Ti2Nb3VN6 (P3m1), biaxially strained by +2% in the (0001) plane | PBEsol | mean atomic volume 9.9 Å3/atom
TiNb3O8 (Immm), biaxially strained by -3% in the (001) plane | CHGNet 0.3.0 (machine-learned potential) | mean atomic volume 11.4 Å3/atom
Mn3FeNi4 (P4/mmm) | PET-OMat-S (machine-learned potential) | mean atomic volume 12.0 Å3/atom
CaCdPb (P-62m) | PBEsol | mean atomic volume 26.8 Å3/atom
tetragonal BaTiO3 (P4mm) | r2SCAN+rVV10 | mean atomic volume 12.8 Å3/atom; vs experiment: volume = 12.86 Å³/atom (diffraction)
PtAs2 (Pa-3) | r2SCAN | mean atomic volume 18.1 Å3/atom; vs experiment: volume = 17.71 Å³/atom (diffraction)
Ba2SnTiO6 (Fm-3m), [110] axis strained uniaxially by -1% | PET-MAD-S 1.6 (machine-learned potential) | mean atomic volume 13.3 Å3/atom
ZrAu2 (I4/mmm) | PBEsol | mean atomic volume 18.2 Å3/atom
Cd3ZnS3Se (R3m), +0.8% biaxial strain in the (10-10) plane | PBEsol | mean atomic volume 24.2 Å3/atom
Cu5CoO4 (Aea2) | PBE+U | mean atomic volume 12.5 Å3/atom
B20 CoSi (P213) | PET-MAD-S 1.6 (machine-learned potential) | mean atomic volume 10.5 Å3/atom
Hg6Si2O7 (C2/m), +1% uniaxial strain along [010] | PBEsol | mean atomic volume 16.9 Å3/atom; vs experiment: unstrained Hg6Si2O7 (C2/m): volume = 16.74 Å³/atom (diffraction)
Ce2ZrO6 (Immm) | PBE | mean atomic volume 12.8 Å3/atom
TaW4C5 (P-6m2) | PBE | mean atomic volume 10.6 Å3/atom
PbHfO3 (P4mm) | PBEsol | mean atomic volume 14.0 Å3/atom; vs experiment: PbHfO3 (Pbam): volume = 14.12 Å³/atom (diffraction)
ordered SnS0.125Te0.875 (Pmmm) | PET-OMat-S (machine-learned potential) | mean atomic volume 31.9 Å3/atom
Ga2NP (P3m1) | MACE-MPA-0 (machine-learned potential) | mean atomic volume 16.1 Å3/atom
LiMnPO4 (I-4) | PBEsol | mean atomic volume 12.4 Å3/atom; vs experiment: LiMnPO4 (Pnma): volume = 10.81 Å³/atom (diffraction)
RbGe2AsBr2 (P-6m2) | PET-OMat-S (machine-learned potential) | mean atomic volume 29.3 Å3/atom
LuRu3C (Pm-3m), -2.4% biaxial strain in the (110) plane | r2SCAN | mean atomic volume 13.4 Å3/atom
HfNbC2 (P4/mmm) | r2SCAN | mean atomic volume 11.8 Å3/atom
CaZnTe2 (R-3m) | PBEsol | mean atomic volume 26.9 Å3/atom
TiMo3Ru4 (Cmmm) | PET-OMat-S (machine-learned potential) | mean atomic volume 14.8 Å3/atom
Ga13Ge2 (R-3m) | RPBE | mean atomic volume 25.8 Å3/atom
rock-salt ZnSe | MACE-MPA-0 (machine-learned potential) | mean atomic volume 19.2 Å3/atom; vs experiment: ZnSe (F-43m): volume = 22.76 Å³/atom (diffraction)
YGa2AlO6 (Cm) | PBEsol | mean atomic volume 11.5 Å3/atom
ordered GaSe0.5S0.5 (P-6m2) | PBE+D3(BJ) | mean atomic volume 22.9 Å3/atom
ordered Ba0.5Ca0.5SnO3 (P4/mmm) | PBEsol | mean atomic volume 13.6 Å3/atom
VTaC2 (P-6), pressure: 5 GPa | PBEsol | mean atomic volume 10.3 Å3/atom
ordered Ta1.5Nb0.5O5 (Pm), [001] axis strained uniaxially by +1% | PBE | mean atomic volume 14.2 Å3/atom
ordered Ga0.5Al0.5BN2 (Cm), biaxially strained by +2.4% in the (001) plane | PET-OMAD-S+D3(BJ) (machine-learned potential) | mean atomic volume 8.4 Å3/atom
PbCdSeTe (R3m), pressure: 6 GPa | LDA | mean atomic volume 24.6 Å3/atom